TlNiO3 (P21/c): calculated and measured properties

Volume. Measurements give 10.66 Å³/atom (diffraction). Calculations give 10.73 Å³/atom with r2SCAN+U.